Calculated properties

PBEsol run on orthorhombic ZnNiY2Si2 (space group Pmm2, No. 25), at 10 GPa (remark: doubtful: it relaxed to a cell whose proportions differ from the given one's by over 8%) finished: density of states within about 0.2 eV of the Fermi energy = 0.477 states/eV per atom
vdW-DF-C09 run on tetragonal SnPdAu (space group P4/nmm, No. 129) finished: density of states within about 0.2 eV of the Fermi energy = 0.455 states/eV per atom
r2SCAN+D3(BJ) run on trigonal Zr2SSeTe2 (space group P3m1, No. 156), uniaxial [11-20] strain of +0.8% finished: density of states within about 0.2 eV of the Fermi energy = 0.375 states/eV per atom, strain energy E_s = 0.422 meV per atom, uniaxial stress (tension positive) = 0.645 GPa
PBEsol run on tetragonal Ta2Ti (space group I4/mmm, No. 139), constrained to the TiV2 lattice finished: density of states within about 0.2 eV of the Fermi energy = 1.482 states/eV per atom, ⟨v_F⟩ = 4.287 10⁵ m/s, ħω_p (directional average) = 8.619 eV, intraband plasma energy for polarisation parallel to the basal plane = 9.087 eV, c-axis Drude plasma frequency = 7.596 eV, orientation-averaged ρλ product = 3.599 10⁻¹⁶ Ω m²
AM05 run on tetragonal PtMoNb2 (space group P4/mmm, No. 123) finished: density of states within about 0.2 eV of the Fermi energy = 0.914 states/eV per atom, ⟨v_F⟩ = 3.868 10⁵ m/s
BLYP run on Hf2SbS (space group R3m) finished: density of states within about 0.2 eV of the Fermi energy = 0.592 states/eV per atom, ⟨v_F⟩ = 4.934 10⁵ m/s
HSE06 run on trigonal Sn3Ge4C (space group P3m1, No. 156), uniaxially strained by +2% along [0001], zero transverse strain (remark: doubtful) finished: density of states within about 0.2 eV of the Fermi energy = 0.098 states/eV per atom
PBEsol run on CaIrSn (space group P4/nmm) finished: density of states within about 0.2 eV of the Fermi energy = 0.487 states/eV per atom, arithmetic mean of the Voigt and Reuss shear moduli = 36.68 GPa, Young's modulus (Voigt–Reuss–Hill average) = 94.09 GPa, elastic stiffness c11 = 147.0 GPa, elastic stiffness c12 = 50.59 GPa, elastic stiffness c13 = 39.00 GPa
PBEsol run on tetragonal Al2Rh3Fe (space group P4/mmm, No. 123), uniaxial [100] strain of +3% finished: density of states within about 0.2 eV of the Fermi energy = 0.542 states/eV per atom, spin polarization around the Fermi energy = -59.80 %, largest local magnetic moment (spin contribution) = 3.182 μ_B, strain energy E_s = 5.841 meV per atom, uniaxial stress (tension positive) = 4.166 GPa
HISS run on Fe2Si (space group P-3m1) finished: density of states within about 0.2 eV of the Fermi energy = 0.196 states/eV per atom, spin polarization around the Fermi energy = -12.11 %, largest local magnetic moment (spin contribution) = 3.147 μ_B
PBEsol run on Nb5Ni (space group Cmmm), +2% biaxial strain in the (001) plane, other dimensions held finished: density of states within about 0.2 eV of the Fermi energy = 1.046 states/eV per atom, strain energy E_s = 16.69 meV per atom, mean in-plane stress σ_∥ (positive = tensile) = 7.692 GPa
PBEsol run on orthorhombic Ni3BaO4 (space group Cmmm, No. 65), constrained to the BaCu3O4 lattice finished: density of states within about 0.2 eV of the Fermi energy = 0.565 states/eV per atom, spin polarization around the Fermi energy = -72.20 %, largest local magnetic moment (spin contribution) = 0.991 μ_B
r2SCAN run on cubic CdCu4Sc (space group F-43m, No. 216) finished: density of states within about 0.2 eV of the Fermi energy = 0.466 states/eV per atom
HSE06 run on NiAs-type CrSe (space group P63/mmc) (remark: not the ground state) finished: density of states within about 0.2 eV of the Fermi energy = 0.258 states/eV per atom, spin polarization around the Fermi energy = 100 %, largest local magnetic moment (spin contribution) = 3.927 μ_B [experiment: ordered moment 2.9 μB (powder, for Cr, in the basal plane, neutron diffraction)]
PBEsol run on cubic ZnCuPtW (space group F-43m, No. 216) finished: density of states within about 0.2 eV of the Fermi energy = 0.815 states/eV per atom, ⟨v_F⟩ = 3.237 10⁵ m/s, ħω_p (directional average) = 4.530 eV, orientation-averaged ρλ product = 9.499 10⁻¹⁶ Ω m²
HISS run on tetragonal InCuTi2 (space group P4/mmm, No. 123), constrained to the Ti2PdIn lattice finished: density of states within about 0.2 eV of the Fermi energy = 0.416 states/eV per atom, spin polarization around the Fermi energy = 15.67 %
WC run on cubic ZnAgAu2 (space group Fm-3m, No. 225), at 16 GPa finished: density of states within about 0.2 eV of the Fermi energy = 0.248 states/eV per atom, ⟨v_F⟩ = 14.57 10⁵ m/s
HSE06 run on Sr2ScAlO6 (space group Fm-3m), on the lattice of Sr2TiAlO6 finished: density of states within about 0.2 eV of the Fermi energy = 0.394 states/eV per atom
WC run on orthorhombic Hf3Se (space group Cmcm, No. 63) finished: density of states within about 0.2 eV of the Fermi energy = 0.629 states/eV per atom
r2SCAN run on orthorhombic PbCdCu2S2Te2 (space group Fmm2, No. 42), at 2 GPa finished: density of states within about 0.2 eV of the Fermi energy = 0.261 states/eV per atom
MS2 run on tetragonal Al3Ni2Nb (space group P4/mmm, No. 123) finished: density of states within about 0.2 eV of the Fermi energy = 0.394 states/eV per atom
r2SCAN run on L12 SnNi3 (space group Pm-3m, No. 221), +1.5% (001) biaxial strain finished: density of states within about 0.2 eV of the Fermi energy = 0.656 states/eV per atom, ⟨v_F⟩ = 1.529 10⁵ m/s, strain energy E_s = 4.320 meV per atom, mean in-plane stress σ_∥ (positive = tensile) = 3.626 GPa
HSE06 run on tetragonal Al2Mg6La (space group P4/mmm, No. 123) (remark: doubtful) finished: density of states within about 0.2 eV of the Fermi energy = 0.302 states/eV per atom
LAK run on hexagonal NbZrC (space group P-62m, No. 189), constrained to the ZrWC lattice finished: density of states within about 0.2 eV of the Fermi energy = 0.718 states/eV per atom
rev-vdW-DF2 run on monoclinic La4PAsSb2 (space group P2/m, No. 10), uniaxial [001] strain of -0.5% finished: density of states within about 0.2 eV of the Fermi energy = 0.138 states/eV per atom
PBEsol run on monoclinic BiCdAg (space group C2/m, No. 12) finished: density of states within about 0.2 eV of the Fermi energy = 0.224 states/eV per atom, arithmetic mean of the Voigt and Reuss shear moduli = 12.61 GPa, Young's modulus (Voigt–Reuss–Hill average) = 35.33 GPa, Poisson's ratio (Voigt–Reuss–Hill average) = 0.401, longitudinal sound velocity v_l (polycrystalline) = 2.794 km/s, transverse acoustic velocity v_T in polycrystalline form = 1.135 km/s
vdW-DF-C09 run on AgBrCl (space group P21/m), +2% uniaxial strain along [010], other dimensions held finished: density of states within about 0.2 eV of the Fermi energy = 0.833 states/eV per atom, strain energy E_s = 2.399 meV per atom, uniaxial stress (tension positive) = 1.110 GPa
optB88-vdW run on LuGeTe (space group P4/nmm) finished: density of states within about 0.2 eV of the Fermi energy = 0.502 states/eV per atom
r2SCAN run on LaPdSi (space group P-6m2) finished: density of states within about 0.2 eV of the Fermi energy = 0.689 states/eV per atom, ⟨v_F⟩ = 4.118 10⁵ m/s
r2SCAN run on cubic Co4ZrHf (space group F-43m, No. 216) finished: density of states within about 0.2 eV of the Fermi energy = 1.261 states/eV per atom
BEEF-vdW run on C11b AlCr2 finished: density of states within about 0.2 eV of the Fermi energy = 0.895 states/eV per atom, ⟨v_F⟩ = 2.610 10⁵ m/s
rev-vdW-DF2 run on MgYZn4 (space group Immm) finished: density of states within about 0.2 eV of the Fermi energy = 0.447 states/eV per atom